First-principles data

- TaMnGe (P-62m): PBE formation enthalpy -0.29 eV/atom
- CoAl2CrO6 (R3): PBE formation enthalpy -2.21 eV/atom
- LaInBr4 (P2/c): optB86b-vdW formation enthalpy -1.54 eV/atom
- zinc manganese oxide (Fddd): r2SCAN+U+rVV10 formation enthalpy -1.97 eV/atom [expt.: ZnMn2O4 (hetaerolite, I41/amd): formation enthalpy = -1337 kJ/mol (298.15 K)]
- V2O5 (P21/m): r2SCAN+rVV10 formation enthalpy -2.45 eV/atom [expt.: V2O5 (Pmmn): formation enthalpy = -1551 kJ/mol (powder, 298 K, standard enthalpy quoted from the CRC Handbook)]
- MnNi4Ga (Cmcm): r2SCAN formation enthalpy -0.27 eV/atom
- TlBiF6 (R-3): PBE formation enthalpy -1.93 eV/atom
- La3Ru (Pnma): PBE formation enthalpy -0.22 eV/atom
- Li4TiV3O8 (C2/m): r2SCAN+U formation enthalpy -2.59 eV/atom
- FeAuI4 (I-4): r2SCAN formation enthalpy -0.23 eV/atom
- Rb2ZrSe3 (C2/c): HSEsol formation enthalpy -1.52 eV/atom
- LaFe2P4 (I4/mmm): r2SCAN formation enthalpy -0.68 eV/atom
- silicon mononitride (Cmc21): PBE formation enthalpy -0.81 eV/atom
- Ag2ZnO2 (C2/c): r2SCAN formation enthalpy -0.65 eV/atom
- strontium hydroxide fluoride (Cm): r2SCAN+rVV10 formation enthalpy -2.83 eV/atom
- MoGaB (Pmma): r2SCAN formation enthalpy -0.21 eV/atom